Measurements on MoSe2 (3-layer polytype, R3m) find an optical gap of 1.4 eV (nanostructure, 2 layers, 4 K, photoluminescence). At the M11 level, 3R-MoSe2 (R3m) (-1% uniaxial strain along [11-20]) shows a calculated energy band gap of 5.55 eV. According to r2SCAN+D3(BJ), Mg2Ga2Se5 (P-3m1) (on the lattice of Mg2Al2Se5) has a calculated energy band gap of 1.01 eV.